Computed values

Rb2Mn3Te4 in Ibam | r2SCAN | bulk modulus: 20 GPa
MgSnAsP in Cc, temperature: 600, bands: hse06, carriers: electrons, doping: 19 | perturbation theory (r²SCAN) | electronic permittivity, as AMSET was given it: 8.8
rhombohedral La4ZnTe3 in R-3m | rev-vdW-DF2 | volume: 32.7 Å³/atom
orthorhombic Na2Si2S5 in Cmcm, wavelength: 355, thickness: 2000, diameter: 80, bias: 5, gap: HSE06, bands: semilocal, hole mobility: 0.8 | a photodiode's simulation (drift-diffusion from r²SCAN+rVV10 and HSE06, with an input set by hand) (remark: with an input set by hand; for evenly absorbed light, since the calculation absorbs none) | photodiode bandwidth: 0.12 GHz | saturation current density: 29.2 A/cm²
cubic Ca3La2Ge3O12 in Ia-3d | DD-r²SCANH with spin-orbit coupling | theoretical band gap: 6.13 eV
NaCl-type hafnium(IV) carbide | r2SCAN | spin polarisation of the current, negative for the minority spin: 0.00 % | lowest plasma frequency of any direction: 3.70 eV | highest plasma frequency of any direction: 3.70 eV | resistivity times mean free path: 27.9 10⁻¹⁶ Ω m² | resistivity times mean free path, along the best axis: 27.9 10⁻¹⁶ Ω m² | resistivity times mean free path, along the worst axis: 27.9 10⁻¹⁶ Ω m²
triclinic Sr6Nb2O11 in P1, (1 1 -1) surface | r²SCAN+rVV10 (remark: may be polar) | surface energy: 1.24 J/m2
cubic Ca3Co4Ge4 in I-43m | r2SCAN | density: 5.58 g/cm³ | energy above competing phases: 19 meV/atom | cohesive energy: 4.13 eV/atom | states at Fermi level: 0.52 per eV per atom
B4 magnesium monoxide | HSE06 | net magnetic moment: 0.00 μB/atom
tetragonal BaZrN2 in P4/nmm | BSE on r²SCAN | linear dichroism of the N K edge: 1.55 Mb | depth of the N K edge's first peak under the conduction band by the Bethe-Salpeter equation: -0.8 eV
tetragonal Cu5Zn2Si in I4/mmm | r²SCAN, with independent particles | film's extinction coefficient k at 365 nm: 2.55 | film's refractive index n at 365 nm: 2.01
bcc elemental iron in Im-3m, (1 1 0) surface | r²SCAN+rVV10 | work function: 5.00 eV; vs experimental value: work function = 5 eV (single crystal, (110) face, clean surface)
LaCuOTe in P4/nmm | r2SCAN | density: 7.02 g/cm³ | energy above competing phases: 9 meV/atom | cohesive energy: 5.32 eV/atom
rock-salt neodymium monoantimonide | r²SCAN+rVV10 | density: 6.84 g/cm³ | energy above competing phases: -262 meV/atom | states at Fermi level: 0.11 per eV per atom
CdSiAsP in Cc | r2SCAN | density: 4.54 g/cm³ | energy above competing phases: 3 meV/atom | cohesive energy: 3.24 eV/atom
double perovskite barium nickel tungstate | HSE06 | theoretical band gap: 4.61 eV; vs experimental value: band gap = 3.2 eV (powder, UV-visible diffuse reflectance)
orthorhombic CaTi2SnO6 in Amm2 | G0W0 with the Bethe-Salpeter equation (from r²SCAN) | theoretical optical gap by G0W0 and the Bethe-Salpeter equation: 3.22 eV | energy of the lowest direct exciton by G0W0 and the Bethe-Salpeter equation: 3.22 eV | theoretical binding energy of the exciton that the optical gap counts: 0.35 eV
rhombohedral ScAl(BO3)2 in R-3 | r2SCAN | lattice thermal conductivity in its best direction at 300 K by the Boltzmann equation in r2SCAN: 22.80 W/(m K)
NaRu2O4 in Pnma, (001) surface | r2SCAN | work function: 4.22 eV
monoclinic CaNb2O(P4O13)(P2O7) in C2/m, (1 1 0) surface | r2SCAN (remark: perhaps lowered by a distortion) | surface energy: 0.77 J/m2
tetragonal Cu2MgSnTe4 in I-42m | HSE06, with r²SCAN's spin-orbit correction | theoretical band gap in the photodiode: 0.83 eV
orthorhombic BiZn2VO6 in Pnma | r2SCAN | density: 6.15 g/cm³ | energy above competing phases: 14 meV/atom | cohesive energy: 4.60 eV/atom
C15 ZrCo2 | r2SCAN | net magnetic moment: 0.68 μB/atom
B33 ZrNi in Cmcm | r²SCAN, for the best-conducting or the mean polarisation (remark: above a zero of ε1 at 0.79 eV that is too damped to count) | energy of the lowest plasmon for the best-conducting or the mean polarisation: 15.49 eV
tetragonal Sr8Sb4OF2 in I4/mmm | r²SCAN+rVV10 | density: 4.31 g/cm³ | energy above competing phases: 137 meV/atom | cohesive energy: 4.09 eV/atom
monoclinic PbNd2Si2Se8 in C2/c | r²SCAN+rVV10 (remark: 4f moments left out) | net magnetic moment: 0.00 μB/atom
Ta5W2 in I4/mmm, spin-orbit: if heavy | the bands' velocities (r²SCAN, with PBEsol's spin-orbit correction) | plasma energy in r2SCAN, with any correction for spin-orbit coupling: 6.92 eV
monoclinic Ti5Mo3 in C2/m | r²SCAN+rVV10 | volume: 16.1 Å³/atom
tetragonal Ir5Sn7 in I4mm | r2SCAN | density: 12.44 g/cm³ | energy above competing phases: 3 meV/atom | cohesive energy: 5.14 eV/atom | states at Fermi level: 0.35 per eV per atom
LiGe3SbTe5 in R3m | r2SCAN | lattice thermal conductivity along a at 300 K by the Boltzmann equation in r2SCAN: 1.11 W/(m K) | lattice thermal conductivity along b at 300 K by the Boltzmann equation in r2SCAN: 1.11 W/(m K) | lattice thermal conductivity along c at 300 K by the Boltzmann equation in r2SCAN: 0.34 W/(m K) | free path beyond which half of the heat is carried at 300 K by the Boltzmann equation in r2SCAN: 5.2 nm | mean lattice thermal conductivity with one isotope of each element at 300 K by the Boltzmann equation in r2SCAN: 0.86 W/(m K) | share of the heat-carrying phonons' scattering that is by four-phonon collisions at 300 K by the Boltzmann equation in r2SCAN: 17.5 %
monoclinic Be5Te3Se2 in C2 | r2SCAN | theoretical band gap: 2.53 eV
monoclinic Cu2Al2SeS3 in C2 | r2SCAN | density: 3.87 g/cm³ | energy above competing phases: 5 meV/atom | cohesive energy: 4.21 eV/atom